First-principles data

Compound; Space group; System; Functional; Remark; Result; expt.
Co1 Ni6 Pd1; P4/mmm; -; EAM (force field); -; lowest optical phonon at the zone centre (negative if imaginary) 128.3 cm⁻¹; -
RuCo2IrSi8; R3m; -; DFT-PBE; -; density of states within about 0.4 eV of the Fermi level 0.379 states/eV per atom; -
hcp Mg; -; at 3 GPa; DFT (r2SCAN); -; "lattice constant a 3.106 Å; lattice constant c 5.028 Å; density 1.921 g/cm³; mean distance to the nearest neighbour 3.088 Å; shortest distance from Mg to its first shell of neighbours 3.088 Å; longest distance from Mg to its first shell of neighbours 3.106 Å"; "Mg (hcp, P63/mmc) at ambient pressure: a = 3.209, c = 5.211 Å (298 K); Mg (hex, P63/mmc) at ambient pressure: density 1.74 g/cm³"
Ge1 O4 Sn2 Zn1; Cm; -1.2% biaxial strain in the (100) plane; MACE-MPA-0 (machine-learned potential); -; volume 17 Å³ per atom; -
K3 P1; P6₃/mmc; -; PET-OMAD-S (machine-learned potential); -; volume 34 Å³ per atom; -
MoB; I41/amd; +3% biaxial strain in the (100) plane, other dimensions held; DFT (r2SCAN); -; calculated band gap 0.0 eV; unstrained MoB (α, I41/amd): band gap 0 eV (metallic, no gap)
ordered Sr₀.₅Ca₀.₅PbO₃; P4/mmm; -; DFT-PBEsol; -; energy of formation -1.6 eV per atom; -
Al5P2As3; R3m; -; DFT-PBE; without LO-TO splitting; top optical phonon 441 cm⁻¹; -
Ba1 Br1 Cl1; P4/nmm; -; DFT-PBE; -; "lowest optical phonon at the zone centre (negative if imaginary) 38.85 cm⁻¹; mean electronic relative permittivity 3.382; long-wavelength refractive index (mean over directions) 1.839; birefringence (extraordinary less ordinary index) 0.024"; -
ordered Cd₀.₆₂₅Hg₀.₃₇₅S₀.₈₇₅Se₀.₁₂₅; R3m; +4.5% uniaxial strain along [0001], other dimensions held; Stillinger-Weber (force field); -; "energy relative to the unstrained cell 17.47 meV/atom; uniaxial stress, positive in tension 4.800 GPa"; -
ordered PbTi₀.₅Zr₀.₅O₃; Fm3̄m; -; DFT-PBE; -; volume 14 Å³ per atom; -
PbNb2O6; R3; +1% biaxial strain in the (0001) plane, other dimensions held; DFT-PBE; -; "mean distance to the nearest neighbour 1.974 Å; shortest distance from O to its first shell of neighbours 1.819 Å; longest distance from O to its first shell of neighbours 2.340 Å"; -
ordered Ga₀.₅Sc₀.₅N; P3m1; -; r2SCAN+rVV10; doubtful: it includes the strain energy of another functional's geometry; energy of formation -1.3 eV per atom; -
As3 Mo1 Ta1; C2/m; +0.5% uniaxial strain along [100]; DFT-PBE; -; "density of states within about 0.2 eV of the Fermi level 0.432 states/eV per atom; energy relative to the unstrained cell 0.204 meV/atom; uniaxial stress, positive in tension 0.652 GPa"; -
Hg2 Pb1 S1 Se2; P3̄m1; -; PET-OMAD-S (machine-learned potential); -; elastic constant C44 17.37 GPa; -
Sn3 Te8 Zr1; R3̄m; -; PET-OMAD-S (machine-learned potential); -; bulk modulus 28 GPa; -
La2 O7 Ta1 Y1; Cmmm; at 10 GPa; HSE06@PBE; -; calculated band gap 4.6 eV; -
As1 Sb3 Se1 Te5; Cm; -; MACE-MPA-0+D3(BJ) (machine-learned potential); without LO-TO splitting; top optical phonon 166 cm⁻¹; -
P1 Ta1; I4₁md; +3.38% shear strain between [100] and [001]; DFT-PBE; -; lowest optical phonon at the zone centre (negative if imaginary) 138.4 cm⁻¹; -
ordered Sc₀.₆₂₅Al₀.₃₇₅N; C2/m; -; DFT (r2SCAN); -; "lattice constant a 10.62 Å; lattice constant b 6.167 Å; lattice constant c 5.331 Å; density 4.213 g/cm³; mean distance to the nearest neighbour 2.136 Å; β of the conventional cell 109.5 °"; -
L10 CoPt; -; spins alternating (100) planes; DFT-PBEsol; -; "density 16.34 g/cm³; mean distance to the nearest neighbour 2.615 Å"; CoPt (phase not stated): density 15.7 g/cm³ (X-ray density)
C15 TaV2; Fd-3m; +1% uniaxial strain along [001]; DFT (r2SCAN); -; lowest optical phonon at the zone centre (negative if imaginary) 128.9 cm⁻¹; -
SnSe2; -; sheet, on the lattice of SnS2; PBE+D3(BJ); -; ionization potential 5.5 eV; -
Ca1 Na5 P3 Sr1; I4̄m2; -; PBE0@PBE; -; calculated smallest direct gap 2.045 eV; -
Dy1 Mn1 Si1; Pnma; -; DFT-PBE; -; largest spin moment on one atom 4.702 μB; ordered moment 9.1 μB (for Dy, give or take 0.2, at 2 K, by neutron diffraction, on a powder)
In3 La1; Pm3̄m; -; DFT-PBE; -; bulk modulus 50 GPa; -
Bi1 Ge1 Sb3 Te7; P3m1; -3.6% biaxial strain in the (0001) plane; rev-vdW-DF2; -; "energy relative to the unstrained cell 18.96 meV/atom; mean in-plane stress, positive in tension -2.741 GPa"; -
S2 Se1 Zn3; P3m1; +2.4% biaxial strain in the (11-20) plane; HSE06@PBE; -; calculated band gap 2.1 eV; -
HfZrO4; P-3m1; +6.75% shear strain between [1-100] and [11-20]; PBE+D3(BJ); -; "energy relative to the unstrained cell 27.54 meV/atom; shear stress 9.260 GPa"; -
As4 Na1 Sc1 Zn4; P2/m; -; hybrid DFT (HSE06); -; calculated smallest direct gap 0.673 eV; -
I1 Ni8 P1; P4̄; on the lattice of Pd8PI; DFT-PBE; -; net moment 0.4 μB per atom; -
Fe1 O3 Sb1; R3m; -; DFT (LDA); -; "density of states within about 0.2 eV of the Fermi level 0.674 states/eV per atom; spin polarisation near the Fermi level -69.87 %; largest spin moment on one atom 2.160 μB"; -